Simulation summary

HSE03 gives InTe (Fm-3m) (-1% [110] uniaxial strain) a computed energy gap of 0.00 eV. Experiment gives unstrained InTe (tetragonal TlSe-type, I4/mcm) a band gap of 0.4 eV (77 K, scanning tunnelling spectroscopy).
MS0 predicts that Sr10N4SeS3 (P1) (-3% biaxial strain in the (010) plane) has a computed energy gap of 1.27 eV.
M06-SX gives TaS2 (R-3m) a computed energy gap of 0.00 eV.
DFT-LDA predicts that Ca2Ta2O7 (Fd-3m) (+1.6% uniaxial strain along [111]) has a computed energy gap of 2.37 eV.
LAK gives InSnTi4 (P-6m2) a computed energy gap of 0.00 eV.
GGA-PBEsol gives RbAgF6 (R-3m) (remark: doubtful: two programs disagree under PBEsol) a computed energy gap of 1.50 eV.
HSE gives C5GePb5Sn (Pmm2) a computed energy gap of 0.00 eV.
PBEsol+DMFT predicts that wolframite-type MoNiO4 (+0.8% [010] uniaxial strain) has a computed energy gap of 2.66 eV. As measured, unstrained MoNiO4 (P2/c) has a band gap of 1.7 eV (polycrystal, 295 K, optical reflectance edge).
HSE06+D3(BJ) gives VPtSe3Te (Cm) (+1% biaxial strain in the (100) plane) a computed energy gap of 0.00 eV.
vdW-DF-cx predicts that Hf3PtS2Se6 (P2/m) (+1% [010] uniaxial strain, lateral dimensions fixed) has a computed energy gap of 0.23 eV.
HSE predicts that BCr2 (I4/mcm) (+1% (001) biaxial strain) has a computed energy gap of 0.00 eV. Experiment gives unstrained BCr2 (tetragonal, I4/mcm) a band gap of 0 eV (metallic, no gap).
HSE gives Sc2Se2Te (Immm) a computed energy gap of 1.45 eV.
DFT-LDA gives Co3Pt2PdNi2 (Pmmm) (-1.2% uniaxial strain along [001]) a computed energy gap of 0.00 eV.
GGA-PBEsol gives ordered Ga0.375Al0.625As (Cm) (Cm ordering, 58% unlike pairs) a computed energy gap of 1.04 eV.
HISS predicts that InPd5Zr4 (P4/mmm) (+2% [110] uniaxial strain) has a computed energy gap of 0.00 eV.
r²SCAN gives FePt3 (R-3m) a computed energy gap of 0.00 eV.
SCAN predicts that InGaN2 (P3m1) has a computed energy gap of 0.50 eV. Experimentally, In0.5Ga0.5N (alloy, wurtzite, P63mc) has a band gap of 1.75 eV (film, 295 K, optical absorption).
HSE gives Ga4Hf5 (P63/mcm) (keeping the Hf5Al4 lattice) a computed energy gap of 0.00 eV.
CAM-B3LYP predicts that CaInLaTe3 (Cmcm) has a computed energy gap of 4.22 eV.
BLYP predicts that L21 AlCo2Ta (-1% (001) biaxial strain) has a computed energy gap of 0.00 eV.
GGA-PBEsol predicts that Pb2STe4Zn3 (R3m) (keeping the Cd2Zn3STe4 lattice) has a computed energy gap of 0.40 eV.
AM05 predicts that InO3Ti4 (P63/mmc) (keeping the Ti4InN3 lattice) has a computed energy gap of 0.00 eV.
HSE predicts that Cu2LaMg (Fm-3m) has a computed energy gap of 0.00 eV.
HISS predicts that CCr2PtW (P4/mmm) (-0.5% (001) biaxial strain) has a computed energy gap of 0.00 eV.
r2SCAN+rVV10 gives Sc2Se4Sn (R-3m) a computed energy gap of 0.94 eV.
HSE gives NaSrSbCl6 (P312) (on the lattice of NaCaSbCl6) a computed energy gap of 4.25 eV.
HSE gives InNb2Rh2 (I4/mmm) (remark: doubtful: it relaxed to a cell whose proportions differ from the given one's by over 8%) a computed energy gap of 0.00 eV.
GGA-PBEsol predicts that Sc4BSb2 (I4/mmm) (-3% biaxial strain in the (100) plane) has a computed energy gap of 0.00 eV.
SOGGA11 predicts that Ga2Pd5Sr (Immm) (+1.2% (100) biaxial strain) has a computed energy gap of 0.00 eV.
HSE gives La2O7Sn2 (Fd-3m) (+2.25% shear deformation between [001] and [110]) a computed energy gap of 4.48 eV. Experimentally, unstrained La2O7Sn2 (pyrochlore, Fd-3m) has a band gap of 4.5 eV.
HSE06+D3 gives H3LiO2 (C2/m) (-1.5% (001) biaxial strain) a computed energy gap of 6.92 eV.
HSEsol gives C7H8As2O2 (Cc) a computed energy gap of 1.49 eV.